We ran GGA-PBEsol on PdTe2 (11-20) in #164 (10.1-Å-thick slab) and found that its work function is 4.78 eV. We ran r²SCAN on PbZrO3 in #99 and found that its volume per atom is 14.6 A^3/atom. When PbZrO3 (Pbam) is measured, the volume is 14.27 Å³/atom (100 K, diffraction). We ran r²SCAN on ilmenite-type MgGeO3 (0001) (18.6-Å-thick slab) and found that its conduction band minimum below the vacuum level is 1.20 eV. When a Sb dopant on a S site in 2H-WS2 in #194 (doped at 1 in 16, biaxially strained by +2.4% in the (0001) plane) is calculated with r2SCAN+rVV10 (remark: doubtful: it includes the strain energy of another functional's geometry), the substitution energy E_sub is 2.90 eV. When a sheet of 1T-SnSe2 in P-3m1 (3 layers) is calculated with HSE, the conduction band minimum below the vacuum level is 5.14 eV. Experiment gives SnSe2 (P-3m1) an electron affinity of 5.18 eV (n-type). We ran r²SCAN on the (111) surface of delta-TiH2 in Fm-3m (12.8 Å film) and found that its density of electronic states g(E) within roughly 0.2 eV on either side of the Fermi level is 0.625 states/eV per atom. We ran r2SCAN+rVV10 on 3R-MoSSe in #160 (remark: doubtful: it includes the strain energy of another functional's geometry) and found that its formation energy is -0.89 eV/atom. We ran GGA-PBEsol on a (0001) film of HfSn2 (about 13 Å thick) and found that its work function is 4.06 eV. When Co2PtAl (100) in #139 (5.5-Å-thick slab) is calculated with GGA-PBEsol, the density of electronic states g(E) within roughly 0.2 eV on either side of the Fermi level is 1.392 states/eV per atom, the spin polarization near the Fermi level is -70.57 % and the highest spin magnetic moment among all atomic sites is 1.452 Bohr magnetons. When CdZn4S4Te in #160 is calculated with SevenNet-l3i5 (machine-learned potential), the bulk modulus is 57 GPa. We ran GGA-PBE on CoGa3 (100) in #136 (6.3-Å-thick slab) and found that its density of electronic states g(E) within roughly 0.2 eV on either side of the Fermi level is 0.786 states/eV per atom. We ran MACE-MPA-0 (machine-learned potential) on a two-dimensional crystal of molybdomenite (PbSeO3) (1 monolayer) (remark: doubtful: it includes the strain energy of another functional's geometry) and found that its formation energy is -1.10 eV/atom.